Calculated properties

| compound | symmetry | system | theory | remark | result | experimental value |
|---|---|---|---|---|---|---|
| nickel germanide Ni$_2$Ge | Pnma | -2.25% biaxial strain in (001), no Poisson relaxation | DFT (LDA) | - | electronic density of states near the Fermi level (within about 0.4 eV) 0.471 states/eV per atom | - |
| bismuth vanadium carbide BiVC$_2$ | P3m1 | - | DFT (LDA) | - | electronic density of states near the Fermi level (within about 0.4 eV) 0.432 states/eV per atom | - |
| tantalum niobium carbide Ta$_2$NbC$_3$ | P3m1 | using the Ta$_2$NbN$_3$ cell parameters | DFT-r2SCAN | - | electronic density of states near the Fermi level (within about 0.4 eV) 0.629 states/eV per atom | - |
| CoNi$_7$SiGe$_7$ | Cm | (100) plane strained biaxially by +2.25% | r²SCAN+rVV10 | doubtful: the average over energy may be far from the value at the Fermi level itself, and can even change the other way | electronic density of states near the Fermi level (within about 0.4 eV) 0.329 states/eV per atom | - |
| WPt3SSe7 | P3m1 | - | DFT-PBE | - | electronic density of states near the Fermi level (within about 0.4 eV) 0.324 states/eV per atom | - |
| HfTi4Se10 | P-3m1 | +1.6% biaxial strain in the (0001) plane, other dimensions held | PBE+D3(BJ) | doubtful: the average over energy may be far from the value at the Fermi level itself, and can even change the other way | electronic density of states near the Fermi level (within about 0.4 eV) 0.292 states/eV per atom | - |
| ScBa2Cu3O7 | Pmmm | at 4 GPa | DFT-r2SCAN | - | electronic density of states near the Fermi level (within about 0.4 eV) 0.210 states/eV per atom | - |
| hematite (Fe$_2$O$_3$) | - | FM ordering | vdW-DF-cx | - | electronic density of states near the Fermi level (within about 0.4 eV) 0.776 states/eV per atom; spin polarization near the Fermi level -77.99 %; maximum local spin moment 0.945 Bohr magnetons | Fe2O3 (α, corundum, R-3c): ordered moment = 5 μB (for Fe) |
| NbVO4 | I41md | on the lattice of TiVO4 | revPBE | - | electronic density of states near the Fermi level (within about 0.4 eV) 0.362 states/eV per atom; spin polarization near the Fermi level 74.42 %; maximum local spin moment 1.538 Bohr magnetons | - |
| tantalum niobium tungsten selenide TaNbW$_2$Se$_8$ | Pm | - | WC | - | electronic density of states near the Fermi level (within about 0.4 eV) 0.595 states/eV per atom | - |
| barium lanthanum iron oxide Ba$_2$LaFe$_3$O$_9$ | P$\bar{3}$m1 | - | DFT-PBE | - | electronic density of states near the Fermi level (within about 0.4 eV) 0.293 states/eV per atom; spin polarization near the Fermi level -39.95 %; maximum local spin moment 2.895 Bohr magnetons | - |
| Ni3B | Pnma | at 12 GPa | DFT (LDA) | - | electronic density of states near the Fermi level (within about 0.4 eV) 0.778 states/eV per atom | - |
| W$_2$Ti$_2$SeTe$_7$ | P3m1 | - | DFT-r2SCAN | - | electronic density of states near the Fermi level (within about 0.4 eV) 0.308 states/eV per atom | - |
| intermetallic MnFe$_2$Ni$_9$ | P4/mmm | - | DFT-PBE | - | electronic density of states near the Fermi level (within about 0.4 eV) 0.827 states/eV per atom; spin polarization near the Fermi level -36.02 %; maximum local spin moment 3.248 Bohr magnetons | - |
| Zr$_8$Al$_2$C$_3$N$_3$ | P$\bar{3}$m1 | - | DFT-PBE | - | electronic density of states near the Fermi level (within about 0.4 eV) 0.382 states/eV per atom | - |
| TaV$_5$CN$_5$ | P3m1 | - | DFT-PBE | - | electronic density of states near the Fermi level (within about 0.4 eV) 0.725 states/eV per atom | - |
| Mo3ReS5Se3 | Pm | - | PBE+D3(BJ) | - | electronic density of states near the Fermi level (within about 0.4 eV) 0.253 states/eV per atom | - |
| Sn$_2$S$_2$SeTe | P3m1 | ordering with P3m1 symmetry, 20% of pairs unlike | PBE+D3(BJ) | - | electronic density of states near the Fermi level (within about 0.4 eV) 0.266 states/eV per atom; E$_{rel}$ (reference: P3m1 ordering, 40% unlike pairs) -2.189 meV/atom | - |
| TiNbN2 | C2/m | -1% biaxial strain in the (001) plane | DFT-PBEsol | - | electronic density of states near the Fermi level (within about 0.4 eV) 0.423 states/eV per atom; strain energy E$_s$ 3.546 meV/atom; mean biaxial stress (tension positive) -5.480 GPa | - |
| FePt3 | P4/mmm | +1.5% biaxial strain in the (001) plane | DFT-PBE | - | electronic density of states near the Fermi level (within about 0.4 eV) 0.951 states/eV per atom; maximum local spin moment 3.263 Bohr magnetons | unstrained FePt3 (Cu3Au type, Pm-3m): ordered moment = 3.3 μB (for Fe, 0 K, saturation moment) |
| palladium cobalt silicide Pd$_2$Co$_3$Si$_{10}$ | R$\bar{3}$m | - | DFT-r2SCAN | - | electronic density of states near the Fermi level (within about 0.4 eV) 0.235 states/eV per atom | - |
| TaWSe2Te2 | P3m1 | -1.5% biaxial strain in the (0001) plane | DFT (LDA) | doubtful | electronic density of states near the Fermi level (within about 0.4 eV) 0.488 states/eV per atom | - |
| Cd$_7$SeTe$_6$ | R$\bar{3}$m | - | DFT (LDA) | doubtful | electronic density of states near the Fermi level (within about 0.4 eV) 0.352 states/eV per atom | - |
| intermetallic Ni$_9$Pt$_2$Co | P4/mmm | - | DFT-r2SCAN | - | electronic density of states near the Fermi level (within about 0.4 eV) 1.121 states/eV per atom; spin polarization near the Fermi level -71.95 %; maximum local spin moment 2.071 Bohr magnetons | - |
| intermetallic MnPt$_3$Ni$_2$ | P2/m | - | DFT-PBEsol | - | electronic density of states near the Fermi level (within about 0.4 eV) 1.324 states/eV per atom; spin polarization near the Fermi level 20.58 %; maximum local spin moment 3.322 Bohr magnetons | - |
| tantalum tungsten molybdenum selenide TaWMo$_2$Se$_8$ | P$\bar{6}$m2 | - | optB88-vdW | - | electronic density of states near the Fermi level (within about 0.4 eV) 0.207 states/eV per atom | - |
| Hf2Zr3VN6 | P3m1 | - | DFT-PBE | - | electronic density of states near the Fermi level (within about 0.4 eV) 0.388 states/eV per atom | - |
| Ba3HfPb2O9 | P4/mmm | - | vdW-DF | doubtful | electronic density of states near the Fermi level (within about 0.4 eV) 0.059 states/eV per atom | - |
| SbGaNAs | Pm | - | r²SCAN+D3(BJ) | - | electronic density of states near the Fermi level (within about 0.4 eV) 0.191 states/eV per atom | - |
| platinum arsenide PtAs$_2$ | P$\bar{3}$m1 | - | PBE+D3(BJ) | - | electronic density of states near the Fermi level (within about 0.4 eV) 0.456 states/eV per atom | - |
| niobium iron germanide NbFe$_6$Ge$_6$ | P6/mmm | AFM, alternating (0001) planes | r²SCAN+rVV10 | - | electronic density of states near the Fermi level (within about 0.4 eV) 0.376 states/eV per atom; maximum local spin moment 2.502 Bohr magnetons | NbFe6Ge6 (P6/mmm): ordered moment = 2.05 μB (for Fe, 2 K, powder neutron diffraction) |
| TaMo$_3$S$_7$Te | Cm | (100) plane strained biaxially by -1.5% | PBE+D3(BJ) | doubtful | electronic density of states near the Fermi level (within about 0.4 eV) 0.278 states/eV per atom | - |